vdW-DF-cx gives Cu3Au-type PtCu3 a volume of 12.5 Å³ per atom.
HSE06+D3 predicts that CsInTe2 (C2/c, no. 15) (remark: it relaxed far from the starting structure) has a volume of 40.6 Å³ per atom. As measured, CsInTe2 (C2/c) has a volume of 42.56 Å³/atom (293 K, diffraction).
PBE+D3 gives Li2In2SiSe6 (Cc, no. 9) a volume of 24.5 Å³ per atom. When Li2In2SiSe6 (Cc) is measured, the volume is 25.07 Å³/atom (296 K, diffraction).
rVV10 predicts that A-type La2O3 has a volume of 16.9 Å³ per atom. Experiment gives La2O3 (Ia-3) a volume of 18.62 Å³/atom (diffraction).
PET-MAD (a learned potential that was trained on r2SCAN), at its own relaxed structure and not DFT's predicts that rock-salt CaO (Fm-3m) has a volume of 13.8 Å³ per atom. Experiment gives it a volume of 13.95 Å³/atom (298 K, diffraction).
HSE06+D3 gives tetragonal Cr5Si3 a volume of 12.8 Å³ per atom. When Cr5Si3 (I4/mcm) is measured, the volume is 12.18 Å³/atom (diffraction).
RPBE gives C15 HfV2 (Fd-3m) a volume of 16.8 Å³ per atom. Experimentally, HfV2 (Fd-3m) has a volume of 16.54 Å³/atom (diffraction).
LAK predicts that chalcopyrite ZnSnAs2 has a volume of 26.7 Å³ per atom. As measured, ZnSnAs2 (I-42d) has a volume of 25.04 Å³/atom (diffraction).